First-principles data

r2SCAN+U predicts that orthorhombic Li₂MgMnSc₂O₆ (Fddd) has a bulk modulus B of 140 GPa.
r²SCAN gives a (010)-oriented orthorhombic YPbGe surface (Cmcm) a surface energy of 0.4 J m-2.
HSE06 gives orthorhombic CeHf₂ON₃ (Pnma) a calculated E_g of 1.3 eV.
Experiment gives AgTe (Pnma) a volume of 25.74 Å³/atom (diffraction). r2SCAN+D4 gives tetragonal AgTe (P4̄2₁m) a cell volume per atom of 26 Å^3/atom.
r²SCAN gives a (011)-oriented triclinic Cs₂₄Sn₇As₂Te₂₃ surface (P1) (remark: may be polar) a surface energy of 0.2 J m-2.
r2SCAN+rVV10 gives HfSb (P63/mmc) a mass density of 10.16 g/cc, a cohesive energy E_c of 5.34 eV per atom and a N(E_F) of 0.526 per eV per atom.
Experimentally, CsTiCl3 (P63/mmc) has a formation enthalpy of -245.7 kcal/mol. r2SCAN+U gives monoclinic cesium trichlorotitanate(III) (C2/m) a formation energy per atom of -2.1 eV per atom.
r²SCAN gives a (111̄)-oriented triclinic InAs₃O₉ surface (P1̄) a surface energy of 0.7 J m-2.
r2SCAN+rVV10 predicts that hexagonal AcSi₂ (P6/mmm) has a mass density of 6.68 g/cc, an energy above the convex hull of competing phases of 35 meV per atom, a cohesive energy E_c of 5.09 eV per atom and a N(E_F) of 0.66 per eV per atom.
r²SCAN predicts that trigonal TaMoC (P3̄m1) has a net magnetic moment μ of 0.0 Bohr magnetons per atom.
HSE06 gives cubic boron antimonide (F4̄3m) a calculated E_g of 1.2 eV.
r2SCAN+U+rVV10 predicts that orthorhombic Cu₂In₂O₅ (Pna2₁) has a largest atomic magnetic moment of 0.68 Bohr magnetons, a magnetization of 0.00 T and a ferromagnetic stabilization energy relative to the lowest competing magnetic order of -1 meV per magnetic atom.
r²SCAN gives the (010) surface of RbTlTi2O5 (Cm) a surface energy of 0.5 J m-2.
the study of adsorption in HSE06 (starting from r2SCAN's structures) predicts that a (101̄4)-oriented calcite-type aluminium orthoborate surface (slab: large) has an E_ads of OH (HSE06) of 2.21 eV.
r2SCAN+rVV10 predicts that orthorhombic Ag₃VSe₄ (Pmn2₁) (elements: metals) has a lowest energy change on exchanging the positions of two dissimilar atoms of 2.27 eV.
r²SCAN predicts that monoclinic MoIrPt₂ (C2/m) has a bulk modulus B of 306 GPa.
r²SCAN gives tetragonal PmCo₂Si₂ (I4/mmm) a mass density of 6.96 g/cc, an energy above the convex hull of competing phases of -88 meV per atom and a N(E_F) of 0.48 per eV per atom.
r2SCAN+rVV10 predicts that orthorhombic bismuth(V) fluoride (Pnma) has a modulus of elasticity in shear of 15 GPa and a Young's modulus E of 35 GPa.
r2SCAN+rVV10 gives a (170)-oriented orthorhombic NaPtGa₂ surface (Cmcm) a WF of 3.4 eV.
a learned potential, on a structure that the potential relaxed and DFT didn't predicts that MnFeB6 (Cm) has a volume of the MLFF-optimized structure without DFT optimization of 7.39 Å^3/atom, a MLFF formation energy E_form of the MLFF-optimised structure without DFT re-optimisation of -0.100 eV per atom and a ΔE_MLIP vs. competing phases (MLIP-relaxed, not DFT-relaxed) of 112 meV per atom.
r2SCAN+rVV10 predicts that the (110) surface of KTl3Cl4 (Im-3m) has a surface energy of 0.3 J m-2.
r²SCAN gives tetragonal Hf₂TlH (P4/nmm) a cell volume per atom of 18 Å^3/atom.
r²SCAN gives trigonal Hf₅SiN₃ (P3m1) a cell volume per atom of 14 Å^3/atom.
HSE06+D3 gives RbGeBr3 (R3c) a formation energy per atom of -1.2 eV per atom.